First-principles data

When stishovite (silicon(IV) oxide) in P4_2/mnm, no. 136 is calculated with GW (G0W0@r²SCAN), the theoretical band gap is 9.14 eV. Experiment gives it an optical gap of 8.75 eV (single crystal, 290 K, optical absorption threshold). We ran r²SCAN+rVV10 on Ba5Pd4Cu4 in R-3m and found that its energy of formation is -0.31 eV/atom. When the (110) surface of RbHg2GaO4 in P42/n is calculated with DFT (r2SCAN), the ionization energy is 5.90 eV. When the (01-12) facet of InN2Y in P3m1, no. 156 is calculated with DFT (r2SCAN), the surface energy is 1.49 J/m2. We ran r²SCAN with the coupling to phonons on B6CoMg2 in Pmma, no. 51 (spin-orbit: if heavy) and found that its Sommerfeld coefficient γ in r2SCAN, with any correction for spin-orbit coupling is 4.43 mJ/(mol K²). When 3R-copper aluminum dioxide is calculated with r²SCAN, Reuss's bound at 300 K, the Reuss bulk modulus at 300 K by r2SCAN is 173.9 GPa. Experimentally, it has a bulk modulus of 200 GPa (high-pressure X-ray diffraction). When S5SeZr3 in Pnma, no. 62 is calculated with r²SCAN+rVV10, the lowest optical vibration at Γ is 14 cm⁻¹, the highest vibration at Γ, with the longitudinal shift is 405 cm⁻¹, the static birefringence is 3.58 and the lowest polar vibration is 96 cm⁻¹. When CuBe2AlSe4 in I-42m (temperature: 300, grain: 20) is calculated with Boltzmann equation in PET-MAD, on a structure that the potential relaxed and DFT didn't, the mean lattice thermal conductivity at 300 K by the Boltzmann equation in a learned potential is 12.27 W/(m K), the lattice thermal conductivity in its best direction at 300 K by the Boltzmann equation in a learned potential is 12.64 W/(m K), the lattice thermal conductivity in its worst direction at 300 K by the Boltzmann equation in a learned potential is 11.52 W/(m K), the ratio of the best direction's lattice thermal conductivity to the worst's at 300 K by the Boltzmann equation in a learned potential is 1.10, the mean lattice thermal conductivity with one isotope of each element at 300 K by the Boltzmann equation in a learned potential is 12.68 W/(m K) and the mean width of the phonons, as a share of their frequency, at 300 K by the Boltzmann equation in a learned potential is 0.98 %. We ran r²SCAN+U on NiO3Pt in P2_1/c, no. 14 and found that its shear modulus is 97 GPa and its Young's modulus is 253 GPa. We ran DFT (r2SCAN) on PSSc2 in P4/mmm, no. 123 and found that its root-mean-square Fermi velocity is 7.10 10⁵ m/s, its plasma frequency along a is 4.89 eV, its plasma frequency along b is 4.89 eV and its plasma frequency along c is 5.14 eV. We ran DFT (r2SCAN) on the (112) facet of BBe2CuS4 in P-42m, no. 111 and found that its surface energy is 0.67 J/m2. We ran DFT (r2SCAN) on NdPt3B in P4mm and found that its phonon-limited resistivity at 300 K along the best direction in r2SCAN is 7.92 μΩ cm, its ratio of the highest to the lowest resistivity by direction in r2SCAN is 1.09, its phonon-limited resistivity at 77 K by Ziman's formula in r2SCAN is 1.44 μΩ cm, its rise of the phonon-limited resistivity with temperature at 300 K in r2SCAN is 0.380 % per K, its Drude lifetime of the electrons at 300 K is 40.4 fs and its plasma energy in r2SCAN is 3.81 eV. When GaN2Ti4 in Cmcm, no. 63 is calculated with DFT (r2SCAN), the bulk modulus is 195 GPa. When B6Dy2Fe in Pmma, no. 51 is calculated with DFT (r2SCAN), the volume is 10.3 Å³/atom. When Se6Si2SnZr in P312, no. 149 is calculated with r²SCAN+rVV10, the hole mass in the heaviest direction is 1.05 mₑ, the holes' distance to the next band at their edge is 1.59 eV, the holes' least distance to the next band, among the states near their edge is 0.96 eV and the distance from the holes' edge to the other spin's is 0.00 eV. When rubidium aluminate (RbAlO2) in Pbca, no. 61 is calculated with DFT (r2SCAN), the volume is 15.4 Å³/atom. In the lab, RbAlO2 (Fd-3m) shows a volume of 15.47 Å³/atom (diffraction).